Computed values

## ReTaS₂Se₂ (space group P3m1, no. 156)
PBE+D3(BJ) results
density: 8.594 g/cm3
average distance from each atom to its closest neighbor: 2.468 Å
cell length a: 3.315 Å
length of lattice vector c: 11.96 Å
average nearest-neighbor distance at the 6-coordinate Re site: 2.458 Å

## rocksalt TaC (space group Fm3̄m, no. 225), under 2.5 GPa pressure
GGA-PBE results
density of states within about 0.2 eV of the Fermi energy: 0.318 states/eV per atom
Fermi-surface average of vF: 9.543 10⁵ m/s
orientationally averaged unscreened plasma frequency: 8.231 eV
ρ0λ averaged over transport directions: 7.013 10⁻¹⁶ Ω m²
measured: TaC (Fm-3m) at ambient pressure: plasma energy 7.9 eV (fit to optical phase data)

## Mo₃TaS₅Se₃ (space group Pm, no. 6), +1.5% uniaxial deformation along [001]
PBE+rVV10L results
density of states within about 0.4 eV of the Fermi energy: 0.235 states/eV per atom

## hexagonal LiIO₃, +1% uniaxial deformation along [0001]
GGA-PBEsol results
cell length a: 5.399 Å
length of lattice vector c: 5.113 Å
density: 4.678 g/cm3
average distance from each atom to its closest neighbor: 1.881 Å
shortest center-to-vertex distance in the I coordination polyhedron: 1.833 Å
longest I bond length in the first coordination shell: 1.833 Å
measured: unstrained LiIO3 (P63): a = 5.481 Å; unstrained LiIO3 (α, P63): density 4.488 g/cm³ (single crystal)